Computed values

Compound & Symmetry & System & Method & Atomic volume [Å³ per atom] & measured \\
\hline
lead cadmium sulfide (PbCd$_{6}$S$_{7}$) & R3m, #160 & - & PET-OMat-S (machine-learned potential) & 27.4 & - \\
CsKO8BrCl & R3m & - & hybrid DFT (HSE06) & 18.7 & - \\
Rb$_{3}$SbBr$_{6}$ & Fm$\bar{3}$m, #225 & - & DFT (r2SCAN) & 43.0 & - \\
FeCoNi$_{3}$ intermetallic & R3m, #160 & at 8 gigapascals & MEAM (force field) & 10.8 & - \\
Hf$_{3}$TiC$_{2}$S$_{2}$ & P$\bar{3}$m1, #164 & - & DFT (r2SCAN) & 14.2 & - \\
TiZnAl intermetallic & P6$_{3}$/mmc, #194 & under uniaxial strain of -2% in the [1$\bar{1}$00] direction & MACE-MPA-0 (machine-learned potential) & 15.1 & - \\
wurtzite CdTe & - & -1.6% equibiaxial strain in (10$\bar{1}$0) & bond-order (force field) & 33.5 & unstrained CdTe (F-43m): volume 34.01 Å³/atom (diffraction) \\
C$_{5}$RuSe$_{5}$ & C2/c, #15 & at 4 gigapascals & r2SCAN+rVV10+SOC & 20.2 & - \\